Simulation summary

At the PBEsol level, zinc-blende BP [F-43m, cubic] (-1.5% biaxial strain in the (001) plane) (remark: without LO-TO splitting) shows a highest zone-center phonon frequency of 829 cm-1. Measurements on unstrained BP (zinc blende, F-43m) find a highest zone-centre phonon of 794 cm⁻¹ (300 K, Raman scattering).
At the PBE+D3 level, HgPSe2 [R-3m, rhombohedral] (at 0.5 GPa) shows a density of states within about 0.2 eV of the Fermi level of 0.488 states/eV per atom and a mean Fermi velocity of 6.874 10⁵ m/s.